We ran r2SCAN meta-GGA on NbAu in P4/nmm and found that its theoretical band gap E_g is 0.00 eV.
When Ga3AlP3As in Amm2 (-1.2% uniaxial strain along [100]) is calculated with PBE0@PBE, the theoretical band gap E_g is 2.59 eV.
We ran DFT (PBEsol) on ScInO3 in R32 (+1% uniaxial strain along [1-100]) and found that its theoretical band gap E_g is 2.82 eV.
When GeCN2O in P21 (+1.5% shear strain between [100] and [010]) is calculated with HSE06@PBE, the theoretical band gap E_g is 5.40 eV.
When GeSi2N4 in P21/m (-3% biaxial strain in the (001) plane) is calculated with DFT (PBE), the theoretical band gap E_g is 3.73 eV.
When TaCd3 in Pm-3m (-0.5% biaxial strain in the (001) plane) is calculated with DFT (PBEsol), the theoretical band gap E_g is 0.00 eV.
When MgCu2 in I4/mmm is calculated with PBE+D3, the theoretical band gap E_g is 0.00 eV. Experimentally, MgCu2 (Fd-3m) has a band gap of 0 eV (a metal, no gap).
We ran B3LYP on altaite (lead telluride) and found that its theoretical band gap E_g is 1.63 eV. Measurements on it find a band gap of 0.29 eV (powder, diffuse reflectance).